{"compound": "MnCoBe2", "space_group": "Fm-3m", "method": "r2SCAN", "largest site-resolved magnetic moment [Bohr magnetons]": 2.96, "μ_0M_s [T]": 1.05, "abs((N_↑ − N_↓)/(N_↑ + N_↓)) at E_F [%]": 37, "energy advantage of parallel spin alignment over the best alternative arrangement [meV per magnetic atom]": 170}
{"compound": "LiV2O4 spinel", "method": "r²SCAN+U", "largest site-resolved magnetic moment [Bohr magnetons]": 1.38, "μ_0M_s [T]": 0.50, "energy advantage of parallel spin alignment over the best alternative arrangement [meV per magnetic atom]": 9}
{"compound": "MnCN2", "space_group": "P6_3/mmc", "method": "HSE06", "theoretical energy band gap [eV]": 3.46, "experiment": "MnCN2 (R-3m): band gap 3.4 eV (powder, 295 K, N K-edge X-ray emission and absorption)"}
{"compound": "KV4O8", "space_group": "C2/m", "system": "transition: Curie", "method": "r²SCAN+U fit to orders, Monte Carlo", "Curie temperature from exchange parameters fitted to energies of magnetic configurations [K]": 117}